Task: estimate the PBEsol result for MgCo2In (Fm-3m).
Answer: V/N 13.8 Å³ per atom

Q: What does PBEsol give for Sn3NiCa (I4mm, #107)?
A: The V/N is 23.3 Å³ per atom.

Q: What does PBEsol give for MoW2TaSi8 (Pmmm, #47)?
A: The V/N is 13.6 Å³ per atom.

Task: estimate the r²SCAN result for Li2SnGeSeS3 (Cm).
Answer: V/N 22.6 Å³ per atom

Task: estimate the PBEsol result for In4CuRh3 (P4/mmm, #123).
Answer: V/N 16.2 Å³ per atom

Q: What does PET-OMAD-S (machine-learned potential) give for ZnRh2Zr (Fm-3m, #225)?
A: The V/N is 15.0 Å³ per atom.

Q: What does BEEF-vdW give for Cu2MgSr (R-3m, #166)?
A: The V/N is 23.8 Å³ per atom.

Q: What does PET-OMat-S (machine-learned potential) give for Pb3HgSe2Te2 (P3m1)?
A: The V/N is 41.4 Å³ per atom.

Q: What does PET-OMat-S (machine-learned potential) give for CoRu4Mo (R3, #146) (+1.6% biaxial strain in the (0001) plane)?
A: The V/N is 13.8 Å³ per atom.

Task: estimate the WC result for SnZn (C2/m, #12).
Answer: V/N 21.3 Å³ per atom

Task: estimate the HSE06 result for In6P2As3Sb (P-4m2, #115).
Answer: V/N 28.5 Å³ per atom

Task: estimate the PET-OMAD-S (machine-learned potential) result for Ag3AsSe4 (P-43m, #215) (-1.6% biaxial strain in the (111) plane).
Answer: V/N 24.9 Å³ per atom

Task: estimate the rVV10 result for HgAcO6I (P312, #149).
Answer: V/N 16.2 Å³ per atom

Q: What does PBEsol give for TeO2 (Fdd2, #43) (+1% uniaxial strain along [010]) (remark: doubtful: it relaxed to a cell whose proportions differ from the given one's by over 8%)?
A: The V/N is 15.5 Å³ per atom.
As measured, unstrained TeO2 (P41212) has a volume of 14.66 Å³/atom (diffraction).

Q: What does N12 give for Rb2Ag2SeTe (P-6m2)?
A: The V/N is 32.2 Å³ per atom.

Task: estimate the LAK result for half-Heusler PtMgSb (+0.5% biaxial strain in the (110) plane).
Answer: V/N 21.4 Å³ per atom